Calculated properties

1. SrHOCl in P3m1, #156: DFT (r2SCAN) formation energy -2.3 eV per atom
2. WAu3 in Pmmn, #59, +1.5% axial strain along [010] at fixed cross-section: DFT (PBEsol) N(E) within ~0.2 eV of EF 1.084 states/eV per atom, strain energy per atom 2.940 meV atom⁻¹, uniaxial stress σ (positive in tension) 3.666 GPa
3. Cd5S4Te in I-4, #82: DFT (PBEsol) atomic volume 26 A^3/atom
4. Na2LaYS4 in P2/m: DFT (PBEsol) (remark: doubtful) effective mass of electrons 0.57 m_0
5. FeIr3 in Pm-3m, #221: DFT (PBEsol) (remark: not the ground state; doubtful) N(E) within ~0.2 eV of EF 1.097 states/eV per atom, ⟨vF⟩ 5.212 10⁵ m/s, VRH shear modulus G 249.2 GPa, VRH-averaged elastic modulus E 610.1 GPa, elastic tensor component C11 623.1 GPa, elastic tensor component C12 241.4 GPa
6. C18H12ClN3O3 in P-1, #2, at 8 GPa: rVV10 unit-cell edge length a 5.228 Å, lattice parameter b 6.557 Å, c lattice constant 17.49 Å, mass per unit volume 2.039 g/cm3, ⟨dNN⟩ 1.200 Å, minimum first-shell distance around Cl 1.747 Å [experiment: C18H12ClN3O3 (P-1): a = 5.882, b = 7.542, c = 18.054 Å (single crystal, 293 K, single-crystal X-ray diffraction, on the paper's own axes)]
7. Si2H2Cl4 in P2_1/c, #14: HISS calculated direct gap Eg,dir 6.431 eV
8. Zr3Ti3Sn2Ga in P-62m: r2SCAN+SOC formation energy -0.6 eV per atom
9. Bi2Se3 in P31c, #159, -1% biaxial strain parallel to (10-10): r2SCAN+rVV10 (remark: doubtful) hole eff. mass (directional harmonic avg.) 0.742 m_0 [experiment: unstrained Bi2Se3 (R-3m): hole mass 0.12 m_e]
10. Sb2O3 in P2_1/m, #11, at 2 GPa: r2SCAN+D3(BJ) calculated direct gap Eg,dir 3.126 eV [experiment: Sb2O3 (Pccn) at ambient pressure: band gap 3.32 eV (powder, UV-Vis diffuse reflectance)]
11. Ti2Ga in Cmcm, #63, +1.5% [001]/[100] shear strain: DFT-LDA calculated bandgap 0.0 eV
12. Ti3Co2Si3 in Cmcm, #63, -1.2% uniaxial deformation along [010]: DFT (r2SCAN) atomic volume 13 A^3/atom
13. c-Hf3N4: HISS calculated direct gap Eg,dir 2.444 eV, hole eff. mass (directional harmonic avg.) 0.485 m_0 [experiment: band gap 2.05 eV (soft X-ray absorption and emission spectroscopy)]
14. C6H18Br2N2Pd in C2/m: r2SCAN+rVV10 mass per unit volume 2.192 g/cm3, ⟨dNN⟩ 1.205 Å, unit-cell edge length a 8.992 Å, lattice parameter b 8.602 Å, c lattice constant 7.535 Å, angle β between the conventional lattice vectors a and c 92.23 deg
15. InAsS3Se in P1, #1: DFT (r2SCAN) bulk modulus 19 GPa
16. BaCaPH in P63mc: PBEsol+D3 calculated bandgap 1.7 eV
17. Hf2Pt2S3Se5 in P3m1, #156, at 2 GPa: r2SCAN+D3(BJ) atomic volume 21 A^3/atom
18. SnGe in C2/m, #12, -1.6% biaxial strain parallel to (001): DFT (PBEsol) calculated bandgap 0.0 eV
19. Li3RhH6 in C2/m, #12: MS2 hole eff. mass (directional harmonic avg.) 0.557 m_0
20. Li2HgSiSSe3 in Cm, #8: GW (G₀W₀@PBEsol) calculated direct gap Eg,dir 2.567 eV
21. TaV2Ni6Zn3 in Cmmm: r2SCAN+rVV10 atomic volume 12 A^3/atom
22. Mn2Co3Si in Cmmm, #65: PBEsol+DMFT largest paramagnetic-state d-shell local moment at long times 3.414 Bohr magnetons, largest equal-time local magnetic moment of any d shell 3.600 Bohr magnetons
23. Ba2ReNiO6 in Fm-3m: hybrid DFT (HSE06) calculated bandgap 0.0 eV
24. Mg3ZnO4 in Pmmm, #47, +2% biaxial strain parallel to (100): DFT (PBEsol) strain energy per atom 7.994 meV atom⁻¹, mean in-plane stress σ∥ (positive = tensile) 6.899 GPa